[r2SCAN] α-hafnium (remark: without LO-TO splitting): ω_max(Γ) = 94 1/cm
[WC] RuO2 (P42/mnm), at 9 GPa (remark: without LO-TO splitting): ω_max(Γ) = 769 1/cm [experiment: RuO2 (rutile, P42/mnm) at ambient pressure: highest zone-centre phonon = 716 cm⁻¹ (single crystal, B2g, highest of Raman-active modes only, Raman scattering)]
[MACE-MPA-0 (machine-learned potential)] monoclinic Ga3 Lu1 O6 (Cm, monoclinic) (remark: without LO-TO splitting): ω_max(Γ) = 691 1/cm
[r2SCAN] rutile lead dioxide (remark: without LO-TO splitting): ω_max(Γ) = 638 1/cm [experiment: highest zone-centre phonon = 653 cm⁻¹ (Raman)]
[PBEsol] trigonal In1 N3 Sc2 (P3̄m1, trigonal), (101̄0) plane strained biaxially by +2%, remaining dimensions unchanged (remark: without LO-TO splitting): ω_max(Γ) = 601 1/cm
[PET-OMat-S (machine-learned potential)] TiIn (Pm-3m), on the lattice of HfIn (remark: without LO-TO splitting): ω_max(Γ) = 157 1/cm
[PBE] half-Heusler MnPtSb (remark: without LO-TO splitting): ω_max(Γ) = 164 1/cm
[optB88-vdW] trigonal Al2 B1 In1 P4 (P3m1, trigonal) (remark: without LO-TO splitting): ω_max(Γ) = 664 1/cm
[PET-MAD-S 1.6+D3(BJ) (machine-learned potential)] marcasite FeS2 (Pnnm) (remark: without LO-TO splitting): ω_max(Γ) = 457 1/cm [experiment: highest zone-centre phonon = 455 cm⁻¹ (Raman scattering)]
[PET-MAD-S 1.6 (machine-learned potential)] rhombohedral Bi1 Cl4 Cu1 (R3̄m, rhombohedral) (remark: without LO-TO splitting): ω_max(Γ) = 273 1/cm
[PET-OMat-S (machine-learned potential)] H2 O2 Zn1, sheet, +0.5% equibiaxial in-plane strain (remark: without LO-TO splitting): ω_max(Γ) = 3786 1/cm
[PBE] CuAu-ordered Ga2PAs (P-4m2) (remark: without LO-TO splitting): ω_max(Γ) = 331 1/cm
[CHGNet 0.3.0 (machine-learned potential)] MoP (P-6m2) (remark: without LO-TO splitting): ω_max(Γ) = 271 1/cm [experiment: highest zone-centre phonon = 409 cm⁻¹ (single crystal, Raman at room temperature)]
[MEAM (force field)] α-titanium (P6₃/mmc, hexagonal), (0001) in-plane biaxial strain of +1.6% (remark: without LO-TO splitting): ω_max(Γ) = 255 1/cm
[PBEsol] L10 FeNi, (001) in-plane biaxial strain of +2% (remark: without LO-TO splitting): ω_max(Γ) = 298 1/cm
[PBE] hcp silver (P6₃/mmc, hexagonal), (0001) plane strained biaxially by +1.5%, remaining dimensions unchanged (remark: without LO-TO splitting): ω_max(Γ) = 148 1/cm
[PBEsol] GeSi4C5 (I-4) (remark: without LO-TO splitting): ω_max(Γ) = 843 1/cm
[PBE] rock-salt sodium bromide (Fm3̄m, cubic), at a pressure of 2 GPa (remark: without LO-TO splitting): ω_max(Γ) = 152 1/cm [experiment: NaBr (Fm-3m): highest zone-centre phonon = 135 cm⁻¹ (film, far-infrared transmission)]
[PBE] trigonal Cu2 Ga1 O4 Sc1 (P3̄m1, trigonal), (0001) in-plane biaxial strain of -3% (remark: without LO-TO splitting): ω_max(Γ) = 723 1/cm
[LDA] CsCl-type TmCd (remark: without LO-TO splitting): ω_max(Γ) = 114 1/cm
[PBE] orthorhombic N2 Ta1 V1 (Pmm2, orthorhombic), uniaxially strained by -3% along [100] (remark: without LO-TO splitting): ω_max(Γ) = 633 1/cm
[PET-OMat-S (machine-learned potential)] hexagonal C2 Si1 W1 (P6₃mc, hexagonal) (remark: without LO-TO splitting): ω_max(Γ) = 759 1/cm
[rVV10] B2 MgPd (remark: without LO-TO splitting): ω_max(Γ) = 231 1/cm
[SevenNet-l3i5 (machine-learned potential)] HfTi2NbSi8 (Amm2) (remark: without LO-TO splitting): ω_max(Γ) = 392 1/cm